* orthorhombic germanium monosulfide, +1% uniaxial strain parallel to [001]: DFT-LDA hole effective mass (harmonic mean over directions) 0.350 m₀; vs expt.: unstrained GeS (orthorhombic layered, Pnma): hole mass = 2.44 m_e (along c, 77 K, ARPES)
* InAlP2 (P3m1, trigonal): DFT-LDA hole effective mass (harmonic mean over directions) 0.297 m₀, GH 39.35 GPa, Hill-averaged Young's modulus 101.2 GPa, C11 134.9 GPa, C12 55.37 GPa
* InB3Al2N6 (Cm): DFT-LDA (remark: doubtful) hole effective mass (harmonic mean over directions) 1.022 m₀
* AlBN2 (Pmm2, orthorhombic), at p = 4.5 GPa: rev-vdW-DF2 (remark: doubtful) hole effective mass (harmonic mean over directions) 1.084 m₀
* B3N2P (Cm, monoclinic), uniaxial strain ∥ [010]: +2.4%, transverse dimensions constant: GFN1-xTB (tight binding) hole effective mass (harmonic mean over directions) 0.619 m₀, strain energy 7.865 meV atom⁻¹, σ (uniaxial, tension positive) 13.02 GPa
* Mg3F2Br4 (I4/mmm, tetragonal), +2.4% biaxial strain parallel to (001), zero out-of-plane strain: GLLB-SC hole effective mass (harmonic mean over directions) 1.515 m₀
* BaSrHfPbO6 (F-43m, cubic), in the BaSrHfTiO6 lattice: SCAN (remark: doubtful) hole effective mass (harmonic mean over directions) 0.601 m₀
* GeSi7C8 (P3m1): DFT (PBEsol) hole effective mass (harmonic mean over directions) 0.616 m₀
* Zn2SO4 (P2/c, monoclinic), -1.5% (001) biaxial strain: DFT-LDA hole effective mass (harmonic mean over directions) 0.623 m₀, strain energy 1.700 meV atom⁻¹, average in-plane normal stress (+ tensile, − compressive) -1.346 GPa
* BaPbO2 (P4/mmm): PBEsol+D3(BJ) hole effective mass (harmonic mean over directions) 0.137 m₀
* anatase TiO2 (I41/amd), -3% biaxial strain in the (110) plane, other dimensions held: GFN1-xTB (tight binding) (remark: doubtful) hole effective mass (harmonic mean over directions) 1.396 m₀; vs expt.: unstrained TiO2 (anatase, I41/amd): hole mass = 0.8 m_e
* Pb2TiSnO6 (P4/mmm, tetragonal): mBJ (remark: doubtful) hole effective mass (harmonic mean over directions) 0.595 m₀
* MgSn2ZnO4 (Imm2, orthorhombic), at p = 3 GPa: rev-vdW-DF2 (remark: doubtful) hole effective mass (harmonic mean over directions) 0.390 m₀
* Ge3Hf3N8 (R3): DFT (PBEsol) hole effective mass (harmonic mean over directions) 1.292 m₀
* alpha-quartz silica (P3_221, trigonal), +2% uniaxial strain parallel to [0001]: DFT (PBEsol) (remark: doubtful) hole effective mass (harmonic mean over directions) 3.490 m₀
* hafnium titanate (I-4m2, tetragonal), sheared by +0.75% between the [110] and [001] axes: DFT (PBE) (remark: doubtful) hole effective mass (harmonic mean over directions) 2.671 m₀
* LiAgTa2O6 (R3), -0.5% biaxial strain in the (0001) plane: DFT (PBE) (remark: doubtful) hole effective mass (harmonic mean over directions) 1.835 m₀
* Ga4Cl7 (R-3m, rhombohedral): rev-vdW-DF2 hole effective mass (harmonic mean over directions) 2.559 m₀
* Ca2HfSnO6 (P4/mmm, tetragonal): DFT (PBE) (remark: doubtful) hole effective mass (harmonic mean over directions) 1.366 m₀
* tetragonal BaTiO3 (P4mm), -3% uniaxial strain along [001]: GLLB-SC (remark: doubtful) hole effective mass (harmonic mean over directions) 1.363 m₀
* Bi3AlO6 (R3): LDA (VWN) hole effective mass (harmonic mean over directions) 1.617 m₀
* TaVO5 (Pnma, orthorhombic): DFT (PBEsol) (remark: doubtful) hole effective mass (harmonic mean over directions) 1.983 m₀
* CsPbClI2 (Pmmm, orthorhombic), at p = 1 GPa: WC hole effective mass (harmonic mean over directions) 0.378 m₀
* Ga4TeSe2S (R3m, rhombohedral), +1.2% (0001) biaxial strain: PBE+D3 hole effective mass (harmonic mean over directions) 0.175 m₀
* Pb2SnHfO6 (P4/mmm, tetragonal): BLYP (remark: doubtful) hole effective mass (harmonic mean over directions) 0.510 m₀
* ilmenite potassium metaantimonate: DFT (PBE) (remark: doubtful) hole effective mass (harmonic mean over directions) 4.180 m₀
* strontium peroxide (I4/mmm, tetragonal): r2SCAN meta-GGA (remark: doubtful) hole effective mass (harmonic mean over directions) 2.427 m₀
* wurtzite indium phosphide (P6_3mc, hexagonal): DFT (PBEsol) hole effective mass (harmonic mean over directions) 0.142 m₀; vs expt.: InP (P63mc): hole mass = 0.25 m_e (nanostructure, in the basal plane, magneto-photoluminescence up to 29 T)
* SnWO5 (Pm, monoclinic), -0.75% (001) biaxial strain: DFT (PBEsol) (remark: doubtful) hole effective mass (harmonic mean over directions) 2.101 m₀
* Mg2Zn3O5 (R-3m, rhombohedral), -1% uniaxial strain parallel to [11-20]: DFT (PBE) hole effective mass (harmonic mean over directions) 1.206 m₀, strain energy 0.738 meV atom⁻¹, σ (uniaxial, tension positive) -2.240 GPa
* SnSi5C6 (P3m1, trigonal): DFT-LDA hole effective mass (harmonic mean over directions) 0.583 m₀
* CsCu2Cl3 (Cmcm, orthorhombic): DFT (PBEsol) hole effective mass (harmonic mean over directions) 3.089 m₀